{"formula": "Y3As2Bi", "sg": "P-3m1, no. 164", "case": "under biaxial strain of +1.6% in the (0001) plane", "xc": "r²SCAN", "cell parameter a [angstrom]": 4.275, "lattice constant c [angstrom]": 10.35, "theoretical density [g cm⁻³]": 6.338, "nearest-neighbor distance averaged over all atoms [angstrom]": 2.978, "smallest first-neighbour distance of bismuth [angstrom]": 3.135, "longest Bi bond length in the first coordination shell [angstrom]": 3.135}
{"formula": "C6N6O3", "sg": "P63/m, no. 176", "case": "pressure: 4 GPa", "xc": "r2SCAN+D3(BJ)", "cell parameter a [angstrom]": 8.619, "lattice constant c [angstrom]": 5.068, "theoretical density [g cm⁻³]": 2.079, "nearest-neighbor distance averaged over all atoms [angstrom]": 1.199, "smallest first-neighbour distance of oxygen [angstrom]": 1.227, "longest O bond length in the first coordination shell [angstrom]": 1.227}
{"formula": "GaAsS4", "sg": "I-4", "case": "at 4.5 GPa", "xc": "r²SCAN", "cell parameter a [angstrom]": 5.177, "lattice constant c [angstrom]": 9.350, "theoretical density [g cm⁻³]": 3.617, "nearest-neighbor distance averaged over all atoms [angstrom]": 2.183, "smallest first-neighbour distance of arsenic [angstrom]": 2.168, "longest As bond length in the first coordination shell [angstrom]": 2.168}
{"formula": "InGaZnO4 (indium gallium zinc oxide)", "sg": "R3m, no. 160", "case": "under biaxial strain of -3% in the (0001) plane", "xc": "r²SCAN", "cell parameter a [angstrom]": 3.220, "lattice constant c [angstrom]": 26.53, "theoretical density [g cm⁻³]": 6.567, "nearest-neighbor distance averaged over all atoms [angstrom]": 1.968, "smallest first-neighbour distance of zinc [angstrom]": 1.966, "longest Zn bond length in the first coordination shell [angstrom]": 1.970, "experiment": "InGaZnO4 (R-3m): density 6.1 g/cm³ (single crystal, epitaxial film, X-ray reflectivity)"}
{"formula": "HfZrSe2Te2", "sg": "P-3m1, no. 164", "xc": "r2SCAN+D3(BJ)", "cell parameter a [angstrom]": 3.845, "lattice constant c [angstrom]": 13.08, "theoretical density [g cm⁻³]": 6.773, "nearest-neighbor distance averaged over all atoms [angstrom]": 2.785, "smallest first-neighbour distance of hafnium [angstrom]": 2.689, "longest Hf bond length in the first coordination shell [angstrom]": 2.689}
{"formula": "Mg3Zn3S2Se4", "sg": "Cm, no. 8", "case": "uniaxial strain ∥ [010]: +1%", "xc": "HSE06", "cell parameter a [angstrom]": 14.94, "cell length b [angstrom]": 4.101, "lattice constant c [angstrom]": 9.601, "theoretical density [g cm⁻³]": 3.798, "nearest-neighbor distance averaged over all atoms [angstrom]": 2.433, "smallest first-neighbour distance of selenium [angstrom]": 2.454}
{"formula": "CuGaSeTe", "sg": "I212121, no. 24", "case": "under biaxial strain of +2.4% in the (100) plane", "xc": "r²SCAN", "cell parameter a [angstrom]": 5.662, "cell length b [angstrom]": 5.985, "lattice constant c [angstrom]": 11.82, "theoretical density [g cm⁻³]": 5.637, "nearest-neighbor distance averaged over all atoms [angstrom]": 2.494, "smallest first-neighbour distance of gallium [angstrom]": 2.486}
{"formula": "Ni3Ga2Al intermetallic", "sg": "P4/mmm, no. 123", "xc": "r²SCAN", "cell parameter a [angstrom]": 2.887, "lattice constant c [angstrom]": 8.530, "theoretical density [g cm⁻³]": 7.997, "nearest-neighbor distance averaged over all atoms [angstrom]": 2.486}
{"formula": "PtGe2 (platinum germanide)", "sg": "Pnnm, no. 58", "case": "uniaxial strain ∥ [001]: +3.6%", "xc": "r²SCAN", "cell parameter a [angstrom]": 5.696, "cell length b [angstrom]": 6.189, "lattice constant c [angstrom]": 3.063, "theoretical density [g cm⁻³]": 10.47, "nearest-neighbor distance averaged over all atoms [angstrom]": 2.509, "smallest first-neighbour distance of germanium [angstrom]": 2.506, "experiment": "PtGe2 (Pnnm): a = 5.779, b = 6.197, c = 2.914 Å (diffraction, on the paper's own axes)"}
{"formula": "Cu2HgSiSe4", "sg": "I-42m, no. 121", "xc": "HSE06", "cell parameter a [angstrom]": 5.751, "lattice constant c [angstrom]": 11.03, "theoretical density [g cm⁻³]": 6.118, "nearest-neighbor distance averaged over all atoms [angstrom]": 2.381, "smallest first-neighbour distance of selenium [angstrom]": 2.298, "longest Se bond length in the first coordination shell [angstrom]": 2.681, "experiment": "Cu2HgSiSe4 (wurtz-stannite, Pmn21): density 6.248 g/cm³ (300 K, X-ray)"}
{"formula": "CsLiI2", "sg": "Immm", "xc": "r²SCAN", "cell parameter a [angstrom]": 4.748, "cell length b [angstrom]": 8.332, "lattice constant c [angstrom]": 17.44, "theoretical density [g cm⁻³]": 3.789, "nearest-neighbor distance averaged over all atoms [angstrom]": 3.051, "Cs–neighbour distance averaged over the 16 closest atoms [angstrom]": 4.389}
{"formula": "RbInO2 (rubidium indium oxide)", "sg": "R-3m, no. 166", "case": "uniaxial strain ∥ [0001]: +3%", "xc": "r²SCAN", "cell parameter a [angstrom]": 3.336, "lattice constant c [angstrom]": 19.80, "theoretical density [g cm⁻³]": 6.063, "nearest-neighbor distance averaged over all atoms [angstrom]": 2.404, "smallest first-neighbour distance of rubidium [angstrom]": 2.889, "longest Rb bond length in the first coordination shell [angstrom]": 2.889}
{"formula": "tetragonal CaWO4", "case": "under biaxial strain of -0.75% in the (001) plane", "xc": "r²SCAN", "cell parameter a [angstrom]": 5.203, "lattice constant c [angstrom]": 11.40, "theoretical density [g cm⁻³]": 6.194, "nearest-neighbor distance averaged over all atoms [angstrom]": 1.897, "smallest first-neighbour distance of oxygen [angstrom]": 1.788, "longest O bond length in the first coordination shell [angstrom]": 1.788, "experiment": "unstrained CaWO4 (scheelite, I41/a): a = 5.242, c = 11.372 Å (298 K, X-ray diffraction), density 6.1 g/cm³ (synthetic)"}
{"formula": "SnCl2 (tin chloride)", "sg": "C2/m, no. 12", "xc": "r2SCAN+rVV10", "cell parameter a [angstrom]": 12.28, "cell length b [angstrom]": 4.167, "lattice constant c [angstrom]": 9.516, "theoretical density [g cm⁻³]": 3.882, "nearest-neighbor distance averaged over all atoms [angstrom]": 2.735, "∠(a, c) of the conventional cell [°]": 91.65, "experiment": "SnCl2 (orthorhombic, Pnma): density 3.95 g/cm³ (298 K)"}
{"formula": "Ga2PbBr6", "sg": "R3", "case": "-3% biaxial strain in the (0001) plane", "xc": "HSE06+D3", "cell parameter a [angstrom]": 6.787, "lattice constant c [angstrom]": 22.96, "theoretical density [g cm⁻³]": 4.492, "nearest-neighbor distance averaged over all atoms [angstrom]": 2.464, "smallest first-neighbour distance of lead [angstrom]": 3.068, "longest Pb bond length in the first coordination shell [angstrom]": 3.069}
{"formula": "Cs2SrCaH6", "sg": "Fm-3m", "xc": "HSE06", "cell parameter a [angstrom]": 9.474, "theoretical density [g cm⁻³]": 3.121, "nearest-neighbor distance averaged over all atoms [angstrom]": 2.520}
{"formula": "TiNb2Mo3 intermetallic", "sg": "P4/mmm, no. 123", "xc": "r²SCAN", "cell parameter a [angstrom]": 3.202, "lattice constant c [angstrom]": 9.575, "theoretical density [g cm⁻³]": 8.822, "nearest-neighbor distance averaged over all atoms [angstrom]": 2.766}
{"formula": "Hf3Ti2In intermetallic", "sg": "Cmmm, no. 65", "xc": "r²SCAN", "cell parameter a [angstrom]": 4.347, "cell length b [angstrom]": 13.33, "lattice constant c [angstrom]": 4.219, "theoretical density [g cm⁻³]": 10.14, "nearest-neighbor distance averaged over all atoms [angstrom]": 2.989, "smallest first-neighbour distance of titanium [angstrom]": 2.969}
{"formula": "ilmenite-type CuVO3", "sg": "R-3", "xc": "HSE06", "cell parameter a [angstrom]": 4.939, "lattice constant c [angstrom]": 14.49, "theoretical density [g cm⁻³]": 5.289, "nearest-neighbor distance averaged over all atoms [angstrom]": 1.805}
{"formula": "TiSiC2", "sg": "P3m1, no. 156", "case": "pressure: 3 GPa", "xc": "HSE06", "cell parameter a [angstrom]": 3.219, "lattice constant c [angstrom]": 5.059, "theoretical density [g cm⁻³]": 3.657, "nearest-neighbor distance averaged over all atoms [angstrom]": 1.903, "smallest first-neighbour distance of carbon [angstrom]": 1.867, "longest C bond length in the first coordination shell [angstrom]": 2.090}
{"formula": "In", "sg": "Pm-3n, no. 223", "xc": "r²SCAN", "cell parameter a [angstrom]": 6.003, "theoretical density [g cm⁻³]": 7.049, "nearest-neighbor distance averaged over all atoms [angstrom]": 3.090, "experiment": "In (face-centered tetragonal, I4/mmm): density 7280 kg/m³ (293 K)"}
{"formula": "Ag3In2 intermetallic", "sg": "P-3m1, no. 164", "xc": "r²SCAN", "cell parameter a [angstrom]": 4.626, "lattice constant c [angstrom]": 5.687, "theoretical density [g cm⁻³]": 8.717, "nearest-neighbor distance averaged over all atoms [angstrom]": 2.818}
{"formula": "Ge5Si3", "sg": "Pm", "case": "+1.2% biaxial strain in the (001) plane", "xc": "r²SCAN", "cell parameter a [angstrom]": 6.565, "cell length b [angstrom]": 3.977, "lattice constant c [angstrom]": 6.764, "theoretical density [g cm⁻³]": 4.207, "nearest-neighbor distance averaged over all atoms [angstrom]": 2.410, "smallest first-neighbour distance of silicon [angstrom]": 2.391}
{"formula": "Ta4Ni3 intermetallic", "sg": "P6/mmm, no. 191", "xc": "r²SCAN", "cell parameter a [angstrom]": 4.863, "lattice constant c [angstrom]": 4.974, "theoretical density [g cm⁻³]": 14.67, "nearest-neighbor distance averaged over all atoms [angstrom]": 2.546}
{"formula": "Cu2CdHfSe2Te2", "sg": "Fmm2", "case": "-0.5% biaxial strain in the (001) plane", "xc": "r²SCAN", "cell parameter a [angstrom]": 8.475, "cell length b [angstrom]": 8.534, "lattice constant c [angstrom]": 11.94, "theoretical density [g cm⁻³]": 6.393, "nearest-neighbor distance averaged over all atoms [angstrom]": 2.522, "smallest first-neighbour distance of hafnium [angstrom]": 2.536}
{"formula": "K2TiRuO6 (potassium titanium ruthenium oxide)", "sg": "Fm-3m, no. 225", "xc": "r²SCAN", "cell parameter a [angstrom]": 7.754, "theoretical density [g cm⁻³]": 4.604, "nearest-neighbor distance averaged over all atoms [angstrom]": 2.083}
{"formula": "Ba3Hf2S7", "sg": "I4/mmm", "xc": "r²SCAN", "cell parameter a [angstrom]": 4.975, "lattice constant c [angstrom]": 25.66, "theoretical density [g cm⁻³]": 5.194, "nearest-neighbor distance averaged over all atoms [angstrom]": 2.685}
{"formula": "Sc2SSe2", "sg": "Immm", "xc": "r²SCAN", "cell parameter a [angstrom]": 3.738, "cell length b [angstrom]": 5.403, "lattice constant c [angstrom]": 11.53, "theoretical density [g cm⁻³]": 3.993, "nearest-neighbor distance averaged over all atoms [angstrom]": 2.633}
{"formula": "Nb3Mo5 intermetallic", "sg": "Im-3m, no. 229", "xc": "r²SCAN", "cell parameter a [angstrom]": 6.405, "theoretical density [g cm⁻³]": 9.588, "nearest-neighbor distance averaged over all atoms [angstrom]": 2.773}
{"formula": "InAl3AsSb3", "sg": "Amm2, no. 38", "xc": "r²SCAN", "cell parameter a [angstrom]": 4.360, "cell length b [angstrom]": 8.682, "lattice constant c [angstrom]": 12.30, "theoretical density [g cm⁻³]": 4.536, "nearest-neighbor distance averaged over all atoms [angstrom]": 2.591}
{"formula": "BeHg2ZnTe4 (beryllium mercury zinc telluride)", "sg": "R3m, no. 160", "case": "under biaxial strain of +1.2% in the (10-10) plane", "xc": "r²SCAN", "cell parameter a [angstrom]": 4.371, "lattice constant c [angstrom]": 44.20, "theoretical density [g cm⁻³]": 6.641, "nearest-neighbor distance averaged over all atoms [angstrom]": 2.652, "smallest first-neighbour distance of tellurium [angstrom]": 2.452, "longest Te bond length in the first coordination shell [angstrom]": 2.822}
{"formula": "K2BeGeCl6", "sg": "R3", "xc": "HSE06", "cell parameter a [angstrom]": 7.095, "theoretical density [g cm⁻³]": 1.877, "nearest-neighbor distance averaged over all atoms [angstrom]": 2.345}